Computed values

Task: estimate the r2SCAN+rVV10 result for C34H32N4O8Zn2 (P-1, No. 2).
Answer: bulk over shear modulus 2.13, longitudinal sound speed 3.94 km/s, transverse sound speed 2.11 km/s, mean sound speed 2.36 km/s, Debye temperature 336 K and minimum lattice thermal conductivity 1.0 W/(m K)

Q: What does r²SCAN give for Ca4TbO(BO3)3 (Cm)?
A: The bulk over shear modulus is 2.46, the longitudinal sound speed is 6.66 km/s, the transverse sound speed is 3.42 km/s, the mean sound speed is 3.83 km/s, the Debye temperature is 493 K and the minimum lattice thermal conductivity is 1.4 W/(m K).

Task: estimate the r²SCAN result for P2Se2O9 (Cc, No. 9).
Answer: bulk over shear modulus 1.44, longitudinal sound speed 5.54 km/s, transverse sound speed 3.33 km/s, mean sound speed 3.68 km/s, Debye temperature 479 K and minimum lattice thermal conductivity 1.3 W/(m K)

Q: What does r²SCAN give for Sc6P5Se (C2/m) (remark: metallic, and in good metals electrons carry most of the heat)?
A: The bulk over shear modulus is 1.41, the longitudinal sound speed is 7.33 km/s, the transverse sound speed is 4.43 km/s, the mean sound speed is 4.89 km/s, the Debye temperature is 546 K and the minimum lattice thermal conductivity is 1.3 W/(m K).

Q: What does r2SCAN+U give for FeB4O7 (P21/m, No. 11)?
A: The bulk over shear modulus is 1.89, the longitudinal sound speed is 10.2 km/s, the transverse sound speed is 5.66 km/s, the mean sound speed is 6.30 km/s, the Debye temperature is 950 K and the minimum lattice thermal conductivity is 3.1 W/(m K).

Q: What does r²SCAN give for URhIn5 (P4/mmm, No. 123) (remark: metallic, and in good metals electrons carry most of the heat)?
A: The bulk over shear modulus is 1.80, the longitudinal sound speed is 3.93 km/s, the transverse sound speed is 2.22 km/s, the mean sound speed is 2.47 km/s, the Debye temperature is 258 K and the minimum lattice thermal conductivity is 0.57 W/(m K).
In experiments on it, the Debye temperature is 187 K (tetragonal HoCoGa5-type, single crystal, calorimetric, low-temperature specific heat).

Q: What does r²SCAN give for CsMgScF6 (Imma, No. 74)?
A: The bulk over shear modulus is 1.55, the longitudinal sound speed is 5.12 km/s, the transverse sound speed is 3.01 km/s, the mean sound speed is 3.34 km/s, the Debye temperature is 392 K and the minimum lattice thermal conductivity is 0.96 W/(m K).

Task: estimate the r²SCAN result for V5MoRh2 (Amm2, No. 38) (remark: metallic, and in good metals electrons carry most of the heat).
Answer: bulk over shear modulus 2.25, longitudinal sound speed 6.24 km/s, transverse sound speed 3.30 km/s, mean sound speed 3.68 km/s, Debye temperature 460 K and minimum lattice thermal conductivity 1.3 W/(m K)